At the DFT-r2SCAN level, Ni_Si (site 1 of 2) in beta-B3Si (1 in 8) shows a calculated widest gap near the Fermi level of 0.233 eV and a calculated gap between filled and empty levels of 0.233 eV. In experiments on undoped B3Si (Imma), the band gap is 2.0 eV (diffuse reflectance).